Simulation summary

formula, space group, system, method, result, observed
Ga8P7Sb, Cm, -, PET-OMat-S (machine-learned potential), Voigt–Reuss–Hill shear modulus 43.10 GPa; E_VRH 106.8 GPa; Poisson's ratio from the Hill-averaged bulk and shear moduli 0.239; Vickers hardness predicted by an empirical model 6.508 GPa; longitudinal sound speed in the polycrystalline material 5.441 km/s; polycrystalline transverse sound velocity 3.186 km/s, -
Al2ZrO5, Cmcm, -, MACE-MPA-0 (machine-learned potential), Voigt–Reuss–Hill shear modulus 72.43 GPa; E_VRH 187.7 GPa; Poisson's ratio from the Hill-averaged bulk and shear moduli 0.296; longitudinal sound speed in the polycrystalline material 7.858 km/s; polycrystalline transverse sound velocity 4.232 km/s; Debye characteristic temperature from elastic data 622.1 K, -
Mg2Cd4S5Se, P3m1, -, PET-OMat-S (machine-learned potential), Voigt–Reuss–Hill shear modulus 17.24 GPa; E_VRH 46.55 GPa; C11 75.62 GPa; C12 42.73 GPa; C13 36.88 GPa; C33 82.30 GPa, -
WHf₃O₈, Cmmm, -, MACE-MPA-0 (machine-learned potential), Voigt–Reuss–Hill shear modulus 73.62 GPa; E_VRH 196.5 GPa; Poisson's ratio from the Hill-averaged bulk and shear moduli 0.335; longitudinal sound speed in the polycrystalline material 5.669 km/s; polycrystalline transverse sound velocity 2.825 km/s; Debye characteristic temperature from elastic data 404.4 K, -
PbSe, Fm3̄m, at 4 GPa, DFT-PBE, Voigt–Reuss–Hill shear modulus 31.39 GPa; E_VRH 80.92 GPa; C11 161.3 GPa; C12 15.29 GPa; C44 16.38 GPa; Poisson's ratio from the Hill-averaged bulk and shear moduli 0.289, "PbSe (Fm-3m) at ambient pressure: shear modulus = 25.3 GPa (300 K, ultrasonic pulse-echo), Young's modulus = 65.2 GPa (300 K, from measured sound speeds, ultrasonic pulse-echo), C44 = 15.9 GPa (300 K), Poisson's ratio = 0.27 (polycrystal, PECS sintered); PbSe (rock salt, Fm-3m) at ambient pressure: C11 = 123.7 GPa (298 K), C12 = 19.7 GPa (77.4 K)"
MgZnSn₂O₆, R3, -, SevenNet-l3i5 (machine-learned potential), Voigt–Reuss–Hill shear modulus 56.51 GPa; E_VRH 149.6 GPa; C11 264.7 GPa; C12 122.9 GPa; C13 79.15 GPa; C33 202.5 GPa, -
Ga2TeS, R-3m, -, MACE-MPA-0 (machine-learned potential), Voigt–Reuss–Hill shear modulus 21.79 GPa; E_VRH 58.54 GPa; C11 89.42 GPa; C12 52.10 GPa; C13 47.83 GPa; C33 85.06 GPa, -
Zn₂STe, R3m, -, DFT-PBEsol, Voigt–Reuss–Hill shear modulus 27.24 GPa; E_VRH 70.97 GPa; C11 101.1 GPa; C12 39.29 GPa; C13 35.74 GPa, -
ZnCd₃Se₄, P4̄3m, -, PBEsol+D3(BJ), Voigt–Reuss–Hill shear modulus 17.36 GPa; E_VRH 47.56 GPa; C11 74.09 GPa; C12 54.24 GPa; C44 25.25 GPa, -
wurtzite GaAs, P6₃mc, -, DFT-PBEsol, Voigt–Reuss–Hill shear modulus 40.99 GPa; E_VRH 103.1 GPa; relative energy vs. the sphalerite-type polymorph 11.62 meV/atom, GaAs (F-43m): Young's modulus = 119 GPa (single crystal); GaAs (phase not stated): shear modulus = 46.6 GPa (isotropic average)
CsMnSb, P4/nmm, -, PET-OMat-S (machine-learned potential), Voigt–Reuss–Hill shear modulus 8.93 GPa; E_VRH 22.86 GPa; Poisson's ratio from the Hill-averaged bulk and shear moduli 0.279; longitudinal sound speed in the polycrystalline material 2.466 km/s; polycrystalline transverse sound velocity 1.364 km/s; Debye characteristic temperature from elastic data 137.4 K, -
BP, P63/mmc, -, GFN1-xTB (tight binding), Voigt–Reuss–Hill shear modulus 39.03 GPa; E_VRH 100.1 GPa; C11 414.6 GPa; C12 159.8 GPa; C13 2.53 GPa, "BP (F-43m): shear modulus = 136 GPa, Young's modulus = 324 GPa"